formula  symmetry  system  observed  functional  remark  result
hexagonal terbium nickel boride Tb$_3$Ni$_7$B$_2$  No. 194  -  -  r2SCAN meta-GGA  -  cell volume per atom 13.1 Å³/atom
monoclinic bismuth gold oxide BiAuO$_2$  No. 15  (11-1) face  -  r2SCAN meta-GGA  -  surface energy σ 0.35 J/m2
monoclinic HgAg$_2$GeSe$_2$S$_2$  No. 7  -  -  r2SCAN meta-GGA  -  cell volume per atom 24.8 Å³/atom
rhombohedral Sn$_7$Ge$_{24}$MoSbTe$_{31}$  No. 160  -  -  r2SCAN+rVV10  the magnetic order is undecided  largest site-resolved magnetic moment 2.24 μB; μ$_{0M}$ 0.02 T; energy of the lowest non-ferromagnetic order relative to the ferromagnetic state 0.0 meV per magnetic atom
Ta3NbSi2  Cmmm  (113) surface  -  r2SCAN meta-GGA  -  work function 4.35 eV
triclinic TcMo$_{16}$Zn$_6$LiO$_{56}$  No. 1  -  -  r2SCAN meta-GGA  the magnetic order is undecided  net magnetization 0.05 μ_B/atom
monoclinic nickel aluminum oxide NiAl$_5$O$_9$  No. 9  -  -  r2SCAN+U  -  modulus of elasticity in shear 144 GPa; tensile modulus 361 GPa
tetragonal iridium silicide Ir$_2$Si  No. 129  -  -  r2SCAN meta-GGA  -  enthalpy of formation -0.27 eV/atom
K2NiF4-type barium orthoplumbate  -  -  volume 17.44 Å³/atom (diffraction)  r2SCAN+rVV10  -  cell volume per atom 17.6 Å³/atom
tetragonal tantalum niobium oxide TaNb$_2$O$_6$  No. 136  -  -  DFT (PBEsol)  -  enthalpy of formation -2.64 eV/atom
rhombohedral Pt$_4$Ag$_3$In intermetallic  No. 166  -  -  r2SCAN meta-GGA  -  enthalpy of formation -0.17 eV/atom
tetragonal lanthanum copper antimonide LaCuSb$_2$  No. 129  -  -  r2SCAN+rVV10  -  modulus of elasticity in shear 29 GPa; tensile modulus 78 GPa
orthorhombic hafnium niobium carbide Hf$_3$NbC$_4$  No. 65  -  -  r2SCAN meta-GGA  -  net magnetization 0.00 μ_B/atom
BiCuS2  Pnma  -  density 6.38 g/cm³ (emplectite)  r2SCAN+D4  -  ρ 6.46 g/cm^3; formation energy with respect to competing phases -4 meV per atom
orthorhombic manganese uranium oxide MnU$_2$O$_6$  No. 71  -  -  HSE06 hybrid DFT  -  largest site-resolved magnetic moment 4.37 μB; μ$_{0M}$ 0.00 T; energy of the lowest non-ferromagnetic order relative to the ferromagnetic state -6 meV per magnetic atom
rhombohedral GaTi$_4$C$_3$Sb  No. 160  -  -  r2SCAN meta-GGA  -  net magnetization 0.00 μ_B/atom